DFT results

## K2Pb(OH)6 (potassium hexahydroxyplumbate) (#148)
r2SCAN+rVV10 results
calculated VBM–CBM gap: 2.80 eV

## PbZn2F6 (#162)
HSE results
calculated VBM–CBM gap: 5.68 eV

## Ag3NbS4 (#215)
r2SCAN+rVV10 results
calculated VBM–CBM gap: 1.84 eV

## Li2S2O7 (#62)
HSE results
calculated VBM–CBM gap: 7.86 eV

## LiPrS2 (#166)
GW (G₀W₀@HSE06) results
remark: 4f levels left out
calculated VBM–CBM gap: 3.46 eV

## Mg3Al (#139), no spin
r²SCAN results
calculated VBM–CBM gap: 0.00 eV

## yttrium gallium garnet (YGG)
G0W0 with spin-orbit coupling results
calculated VBM–CBM gap: 6.03 eV
measured: band gap = 6.6 eV (garnet, 298 K)

## SbS2 (#4)
HSE results
calculated VBM–CBM gap: 1.71 eV

## cubic rubidium lead trichloride
r²SCAN results
calculated VBM–CBM gap: 2.45 eV

## CrTeCl (#156)
r2SCAN+rVV10 results
calculated VBM–CBM gap: 0.56 eV

## SrAg2MnV2O8 (#15)
HSE results
calculated VBM–CBM gap: 3.04 eV

## LaBi3Te6 (#11)
r2SCAN+rVV10 results
calculated VBM–CBM gap: 0.90 eV

## Ca3VN3 (Cmcm)
r²SCAN results
calculated VBM–CBM gap: 1.06 eV

## SrZn2O3 (Immm)
HSE results
calculated VBM–CBM gap: 2.99 eV

## ordered Mg0.25Hg0.25Cd0.5S (#121)
HSE results
calculated VBM–CBM gap: 2.18 eV

## cubic BaZrO3 (Pm-3m)
HSE results
calculated VBM–CBM gap: 4.69 eV
measured: band gap = 5.0 eV (perovskite, powder, optical spectroscopy)